{"compound": "Co6ScGe6", "space_group": "P6/mmm", "method": "PBE", "atomic volume [A^3/atom]": 13.2}
{"compound": "Ni2Si", "space_group": "Pnma", "system": "+0.5% uniaxial strain along [001]", "method": "PET-OMAD-S (machine-learned potential)", "atomic volume [A^3/atom]": 10.7, "observed": "unstrained Ni2Si (Pnma): volume 10.92 Å³/atom (diffraction)"}
{"compound": "TiMg2GeO6", "space_group": "R3", "system": "uniaxially strained by -1% along [0001]", "method": "rigid-ion Morse (force field)", "atomic volume [A^3/atom]": 10.2}
{"compound": "NbTiSr2O6", "space_group": "P4/mmm", "method": "MACE-MPA-0 (machine-learned potential)", "atomic volume [A^3/atom]": 13.0}